Calculated properties

We ran DFT (r2SCAN) on Rh2O3(II)-type gallium oxide and found that its average volume per atom is 9.4 Å³ per atom. Experimentally, Ga2O3 (C2/m) has a volume of 10.44 Å³/atom (273 K, diffraction). When the V_Ag[0] defect (4-fold site) in SrAg5Se4 in Immm, No. 71 (30 atoms per supercell) is calculated with vdW-DF3-opt2, the density of states N(E) averaged over approximately E_F ± 0.4 eV is 0.430 states/eV per atom. We ran DFT (PBEsol) on a neutral Cr vacancy (next to 2 Cr and 10 Ni) in Cr3Ni5 in Cmmm (32-atom cell) (remark: doubtful) and found that its density of states N(E) averaged over approximately E_F ± 0.4 eV is 1.278 states/eV per atom, its spin polarization ratio near the Fermi energy is 26.00 %, its total spin moment per cell is 3.27 Bohr magnetons and its maximum site-projected spin moment is 1.585 Bohr magnetons. We ran DFT (r2SCAN) on a neutral Cu vacancy in MnCu3Te4 in P-43m (32-atom cell, from the pure elements) (remark: doubtful) and found that its defect formation energy is 1.06 eV. When the Si_As defect in BaTiAs2O8 in C2/m, No. 12 (1/8 substitution) is calculated with DFT (r2SCAN) (remark: doubtful: two programs disagree under PBEsol), the ΔE_sub is -2.52 eV. When the Ta_Sc defect in LaSc2Ga2 in I4/mmm, No. 139 (1/10 substitution) is calculated with DFT (PBEsol), the density of states N(E) averaged over approximately E_F ± 0.4 eV is 1.018 states/eV per atom. When the Na_Mg defect (site 1 of 2) in MgSnO2 in Fmm2, No. 42 (with 8.33% sodium) is calculated with r²SCAN+D3(BJ), the calculated largest energy gap near the Fermi level is 3.046 eV and the calculated energy of the lowest unoccupied state relative to the highest occupied state is 0.000 eV. When La2CoPtGe4(0 1 0) in Amm2, No. 38 (t_film = 10.7 Å) is calculated with DFT (PBEsol), the density of states N(E) averaged over approximately E_F ± 0.2 eV is 0.645 states/eV per atom.